DFT results

## SnSiC2 [P3m1]
DFT-PBE results
computed smallest valence-to-conduction band gap at the same k-point: 1.881 eV

## Mg1 S6 Zn5 [R3]
HSE06@PBE results
computed smallest valence-to-conduction band gap at the same k-point: 3.562 eV

## Cs2 Si1 Te4 [P-1]
r²SCAN0 results
computed smallest valence-to-conduction band gap at the same k-point: 2.842 eV

## ordered GaTe0.25Se0.75 [P3m1], -2% (0001) biaxial strain
GW (G₀W₀@PBE) results
computed smallest valence-to-conduction band gap at the same k-point: 1.559 eV

## WO3 [Cmcm], +0.8% biaxial strain in the (010) plane
HSE06@PBE results
computed smallest valence-to-conduction band gap at the same k-point: 2.945 eV
experiment: unstrained WO3 (P21/c): smallest direct gap = 3.5 eV (direct optical gap, photoelectrochemical)

## Ge3 O8 Zr1 [Pm]
hybrid DFT (HSE06) results
computed smallest valence-to-conduction band gap at the same k-point: 5.236 eV

## Al1 B1 N2 [P3m1], at a pressure of 8 GPa
PBE0@PBE results
computed smallest valence-to-conduction band gap at the same k-point: 7.487 eV

## As4 Cd1 S1 Sc4 [R3m]
DFT-PBE results
computed smallest valence-to-conduction band gap at the same k-point: 1.407 eV

## cubic Na3SbSe4 [I-43m]
HSE06+D3(BJ) results
computed smallest valence-to-conduction band gap at the same k-point: 1.820 eV

## ordered Sn0.2Si0.8C [R3m], +3.6% (11-20) biaxial strain
DFT-PBEsol results
computed smallest valence-to-conduction band gap at the same k-point: 1.826 eV

## Bi4 I1 O4 P1 [C2/m]
DFT (LDA) results
computed smallest valence-to-conduction band gap at the same k-point: 0.249 eV

## Si2 Sn1 [Imm2], +3.38% [010]/[001] shear strain
PBE0@PBE results
computed smallest valence-to-conduction band gap at the same k-point: 1.854 eV

## Bi1 O2 Sc1 Se1 [I4mm]
PW91 results
computed smallest valence-to-conduction band gap at the same k-point: 1.892 eV

## I5 Mg4 P1 [P-62m]
optB88-vdW results
computed smallest valence-to-conduction band gap at the same k-point: 1.358 eV

## Pt1 S2, ultrathin sheet, constrained to the PtSe2 lattice
HSEsol results
computed smallest valence-to-conduction band gap at the same k-point: 2.210 eV

## La2Si2O7 [P21/m]
hybrid DFT (HSE06) results
computed smallest valence-to-conduction band gap at the same k-point: 6.689 eV

## Pb2SbNbO6 [Amm2], +2% biaxial strain in the (010) plane
PBE0@PBE results
computed smallest valence-to-conduction band gap at the same k-point: 3.672 eV

## Ba1 Hf2 O6 Sn1 [Pmm2]
PBE0@PBE results
computed smallest valence-to-conduction band gap at the same k-point: 4.936 eV

## F3 In1 [Pm-3m], -3.6% (001) biaxial strain
HSE06@PBE results
computed smallest valence-to-conduction band gap at the same k-point: 7.132 eV
experiment: unstrained F3 In1 (R-3c): band gap = 8.2 eV

## BaMgF4 [P4/mmm]
GW (G₀W₀@PBE) results
computed smallest valence-to-conduction band gap at the same k-point: 8.513 eV
experiment: BaMgF4 (Cmc21): optical gap = 9.5 eV (absorption onset from transmission and excitation spectra)

## cubic Rb2SnBr6, at a pressure of 3 GPa
DFT (LDA) results
computed smallest valence-to-conduction band gap at the same k-point: 0.432 eV

## WSO6 [P4mm]
hybrid DFT (HSE06) results
computed smallest valence-to-conduction band gap at the same k-point: 2.758 eV

## ordered Zr0.5Hf0.5O2 [Cmmm], constrained to the ZrGeO4 lattice
DFT-PBEsol results
computed smallest valence-to-conduction band gap at the same k-point: 3.957 eV

## ScGa3O6 [P-3m1]
DFT (LDA) results
computed smallest valence-to-conduction band gap at the same k-point: 2.320 eV

## O8 Si1 Ti3 [C2/m]
mBJ results
computed smallest valence-to-conduction band gap at the same k-point: 2.591 eV

## GeO2 [Cc], -0.75% biaxial strain in the (001) plane
DFT-PBE results
computed smallest valence-to-conduction band gap at the same k-point: 3.365 eV
experiment: unstrained GeO2 (rutile, P42/mnm): band gap = 4.68 eV (10 K, optical absorption)

## ordered Ge0.1Si0.9 [R3m], under biaxial strain of +3% in the (0001) plane, other dimensions fixed
GFN1-xTB (tight binding) results
computed smallest valence-to-conduction band gap at the same k-point: 0.969 eV

## ordered In0.375Al0.625Sb [Cm], +2% (010) biaxial strain
DFT-PBEsol results
computed smallest valence-to-conduction band gap at the same k-point: 0.346 eV

## O6 Pb2 Sb1 Ta1 [Amm2]
PBE0@PBE results
computed smallest valence-to-conduction band gap at the same k-point: 2.307 eV

## S1 Se1 Zr1, ultrathin sheet
HSE06@PBE results
computed smallest valence-to-conduction band gap at the same k-point: 2.353 eV

## ordered In0.5Ga0.5S0.25Se0.75 [P3m1]
HSE06@PBE results
computed smallest valence-to-conduction band gap at the same k-point: 1.326 eV

## Cl4 Cs6 O1 [R-3c], constrained to the Cs6OBr4 lattice
HSE06@PBE results
computed smallest valence-to-conduction band gap at the same k-point: 3.522 eV